Calculations on CaCdZn2S4 (Amm2) (-1.5% uniaxial strain along [100]) with r2SCAN meta-GGA yield a unit-cell parameter a of 3.943 Å, a b lattice parameter of 7.971 Å, a cell parameter along the c axis of 11.90 Å, a crystal density of 3.654 g/cc, an average distance from each atom to its closest neighbor of 2.412 Å and a minimum first-shell distance around Zn of 2.331 Å.
When C6H4ClNO2 (P1) is measured, a = 3.678, b = 6.937, c = 7.037 Å (single crystal, 90 K, single-crystal X-ray diffraction, on the paper's own axes). Calculations on C6H4ClNO2 (P1) with r2SCAN+D3(BJ) yield a unit-cell parameter a of 3.646 Å, a b lattice parameter of 6.897 Å, a cell parameter along the c axis of 6.988 Å, a crystal density of 1.723 g/cc, an average distance from each atom to its closest neighbor of 1.204 Å and a minimum first-shell distance around N of 1.329 Å.
With r2SCAN meta-GGA, we obtain for SnIn<sub>2</sub>Te (No. 122) a unit-cell parameter a of 6.608 Å, a cell parameter along the c axis of 13.40 Å, a crystal density of 5.404 g/cc and an average distance from each atom to its closest neighbor of 2.837 Å.
Calculations on MgAl2Se4 (P-42m) with r2SCAN meta-GGA yield a unit-cell parameter a of 5.464 Å, a cell parameter along the c axis of 5.932 Å, a crystal density of 3.696 g/cc, an average distance from each atom to its closest neighbor of 2.433 Å and an average distance d<sub>avg</sub> from Se to the 3 nearest atoms of 2.462 Å.
As measured, NiTiGe (Pnma) has a = 6.244, b = 3.747, c = 7.147 Å (powder, experimental cell quoted from ICSD 53862, on the paper's own axes). As measured, unstrained NiTiGe (NiTiSi type, Pnma) has a density of 7.11 g/cm³ (293 K, X-ray density, X-ray diffraction). Calculations on NiTiGe (No. 62) (-0.75% biaxial strain in the (001) plane) with r2SCAN meta-GGA yield a unit-cell parameter a of 6.181 Å, a b lattice parameter of 3.697 Å, a cell parameter along the c axis of 7.132 Å, a crystal density of 7.303 g/cc, an average distance from each atom to its closest neighbor of 2.428 Å and a minimum first-shell distance around Ti of 2.590 Å.
Calculations on AuMnSc<sub>2</sub>C (No. 123) (at 2 GPa) with r2SCAN meta-GGA (remark: not the ground state) yield a unit-cell parameter a of 4.512 Å, a cell parameter along the c axis of 3.904 Å, a crystal density of 7.393 g/cc, an average distance from each atom to its closest neighbor of 2.280 Å, a minimum first-shell distance around C of 1.952 Å and a maximum first-shell C–neighbour separation r<sub>max</sub> of 1.952 Å.
Calculations on YMn2Sn2 (Fmmm) with r2SCAN meta-GGA yield a unit-cell parameter a of 6.100 Å, a b lattice parameter of 6.098 Å, a cell parameter along the c axis of 12.11 Å, a crystal density of 6.430 g/cc, an average distance from each atom to its closest neighbor of 2.837 Å and an average distance d<sub>avg</sub> from Sn to the 5 nearest atoms of 2.723 Å.
With HSE06 hybrid DFT, we obtain for CaRbSbI<sub>6</sub> (No. 149) (+0.75% biaxial strain in the (0001) plane) a unit-cell parameter a of 8.024 Å, a cell parameter along the c axis of 8.061 Å, a crystal density of 3.727 g/cc, an average distance from each atom to its closest neighbor of 3.126 Å, a minimum first-shell distance around Rb of 3.743 Å and a maximum first-shell Rb–neighbour separation r<sub>max</sub> of 3.743 Å.
Measurements on Cr3PtN (Pm-3m) find a = 3.879 Å (experimental column of Table 9.1). With r2SCAN meta-GGA, we obtain for Cr3PtN (Pm-3m) (remark: not the ground state; doubtful) a unit-cell parameter a of 3.807 Å, a crystal density of 10.98 g/cc, an average distance from each atom to its closest neighbor of 2.061 Å and an average distance d<sub>avg</sub> from Pt to the 12 nearest atoms of 2.692 Å.
With r2SCAN meta-GGA, we obtain for GeSiS<sub>4</sub> (No. 82) a unit-cell parameter a of 5.607 Å, a cell parameter along the c axis of 8.849 Å, a crystal density of 2.733 g/cc and an average distance from each atom to its closest neighbor of 2.148 Å.
Calculations on ZnCaBaSb<sub>2</sub> (No. 36) with r2SCAN meta-GGA yield a unit-cell parameter a of 4.655 Å, a b lattice parameter of 18.34 Å, a cell parameter along the c axis of 7.418 Å, a crystal density of 5.101 g/cc and an average distance from each atom to its closest neighbor of 2.995 Å.
Experiment gives AgAlO2 (R-3m) a = 2.887, c = 18.316 Å (3-layer polytype, powder XRD). With r2SCAN meta-GGA, we obtain for delafossite AgAlO2 (R-3m) a unit-cell parameter a of 2.879 Å, a cell parameter along the c axis of 18.38 Å, a crystal density of 6.298 g/cc and an average distance from each atom to its closest neighbor of 1.965 Å.
When P (white (cubic), I-43m) at ambient pressure is measured, the density is 1.82 g/cm³. Calculations on P (No. 166) (at 2 GPa) with HSE06+D3 yield a unit-cell parameter a of 7.738 Å, a cell parameter along the c axis of 10.39 Å, a crystal density of 2.291 g/cc, an average distance from each atom to its closest neighbor of 2.175 Å, a minimum first-shell distance around P of 2.175 Å and a maximum first-shell P–neighbour separation r<sub>max</sub> of 2.176 Å.
With DFT (PBEsol), we obtain for B19 RhMo (+1.2% uniaxial strain along [010]) a unit-cell parameter a of 4.370 Å, a b lattice parameter of 2.754 Å, a cell parameter along the c axis of 4.767 Å, a crystal density of 11.51 g/cc, an average distance from each atom to its closest neighbor of 2.685 Å and a minimum first-shell distance around Rh of 2.685 Å.
Calculations on BiInCs<sub>2</sub>I<sub>6</sub> (No. 148) with r2SCAN meta-GGA yield a unit-cell parameter a of 8.985 Å, a cell parameter along the c axis of 21.20 Å, a crystal density of 4.540 g/cc and an average distance from each atom to its closest neighbor of 3.289 Å.
Calculations on Zn<sub>5</sub>CdS<sub>4</sub>Se<sub>2</sub> (No. 156) (at 0.5 GPa) with r2SCAN meta-GGA yield a unit-cell parameter a of 3.914 Å, a cell parameter along the c axis of 19.32 Å, a crystal density of 4.699 g/cc, an average distance from each atom to its closest neighbor of 2.357 Å, a minimum first-shell distance around Se of 2.424 Å and a maximum first-shell Se–neighbour separation r<sub>max</sub> of 2.627 Å.
Calculations on CsRbMg₂Sb₂ (cesium rubidium magnesium antimonide) (P4mm) with r2SCAN meta-GGA yield a unit-cell parameter a of 4.916 Å, a cell parameter along the c axis of 8.846 Å, a crystal density of 3.966 g/cc, an average distance from each atom to its closest neighbor of 3.218 Å and an average distance d<sub>avg</sub> from Cs to the 18 nearest atoms of 4.298 Å.
Calculations on In2TeSe (Cm) (+1% uniaxial strain along [010]) with HSE06+D3 yield a unit-cell parameter a of 11.65 Å, a b lattice parameter of 4.263 Å, a cell parameter along the c axis of 5.313 Å, a crystal density of 5.782 g/cc, an average distance from each atom to its closest neighbor of 2.726 Å and a minimum first-shell distance around In of 2.681 Å.
With r2SCAN meta-GGA, we obtain for NbTiC<sub>2</sub> (No. 160) a unit-cell parameter a of 3.075 Å, a cell parameter along the c axis of 16.04 Å, a crystal density of 6.249 g/cc and an average distance from each atom to its closest neighbor of 2.190 Å.
Measurements on unstrained Ag (Fm-3m) find a density of 10.5 g/cm³ (pure). Measurements on unstrained Ag (P63/mmc) find a = 2.886, c = 10 Å (diffraction). Calculations on 4H hexagonal Ag (+1.2% uniaxial strain along [11-20]) with r2SCAN meta-GGA yield a unit-cell parameter a of 2.908 Å, a cell parameter along the c axis of 9.416 Å, a crystal density of 10.30 g/cc, an average distance from each atom to its closest neighbor of 2.894 Å, a minimum first-shell distance around Ag of 2.894 Å and a maximum first-shell Ag–neighbour separation r<sub>max</sub> of 2.945 Å.
In the lab, PbAg2O2 (C2/c) shows b = 8.704 Å (crystal structure refinement, on the paper's own axes). With r2SCAN meta-GGA, we obtain for PbAg<sub>2</sub>O<sub>2</sub> (No. 15) (-2.4% biaxial strain in the (010) plane) a unit-cell parameter a of 8.460 Å, a b lattice parameter of 9.231 Å, a cell parameter along the c axis of 5.939 Å, a crystal density of 8.660 g/cc, an average distance from each atom to its closest neighbor of 2.109 Å and a minimum first-shell distance around Ag of 2.074 Å.
Calculations on Ca2Sn3O8 (C2/m) (at 15 GPa) with r2SCAN meta-GGA yield a unit-cell parameter a of 10.87 Å, a b lattice parameter of 6.185 Å, a cell parameter along the c axis of 5.198 Å, a crystal density of 5.751 g/cc, an average distance from each atom to its closest neighbor of 2.052 Å and an average distance from the Sn site to its 6 nearest neighbors of 2.044 Å.
With r2SCAN meta-GGA, we obtain for MgCd<sub>3</sub>SSe<sub>3</sub> (No. 6) a unit-cell parameter a of 6.939 Å, a b lattice parameter of 4.256 Å, a cell parameter along the c axis of 7.385 Å, a crystal density of 4.801 g/cc, an average distance from each atom to its closest neighbor of 2.571 Å and a β (conventional cell) of 90.18 °.
Calculations on Cd<sub>2</sub>PbRb<sub>2</sub>Se<sub>4</sub> (No. 12) with r2SCAN meta-GGA yield a unit-cell parameter a of 16.63 Å, a b lattice parameter of 4.403 Å, a cell parameter along the c axis of 8.243 Å, a crystal density of 5.361 g/cc, an average distance from each atom to its closest neighbor of 2.882 Å and a β (conventional cell) of 109.4 °.